Calculated properties

## cubic SrVO3 (space group Pm-3m)
r²SCAN+U results
volume: 11.4 Å³ per atom
experiment: volume 11.35 Å³/atom (diffraction)

## (Y$_{x}$Ca$_{1-x}$)$_{2}$Ru$_{2}$O$_{7}$ (x = 0.125) (space group Fd$\bar{3}$m, #227), random solid solution
DFT (r2SCAN) results
volume: 12.0 Å³ per atom

## Hf$_{5}$S$_{8}$ (space group R$\bar{3}$m, #166)
DFT (r2SCAN) results
volume: 20.4 Å³ per atom

## Ni$_{2}$Ge$_{0.5}$Fe$_{0.5}$O$_{4}$ (space group Fd$\bar{3}$m, #227), random solid solution
r²SCAN+U results
volume: 10.0 Å³ per atom